DFT results

Formula  Symmetry  Theory  Volume [Å³ per atom]  expt.
orthorhombic GaLaO3  Pnma  MS2  11.8  volume = 11.78 Å³/atom (diffraction)
c-N4Zr3  -  rev-vdW-DF2  11.0  volume = 10.94 Å³/atom (diffraction)
chalcopyrite As2CdSn  -  r2SCAN+D4  28.0  -
Heusler GaMnRu2  Fm-3m  LAK  13.9  -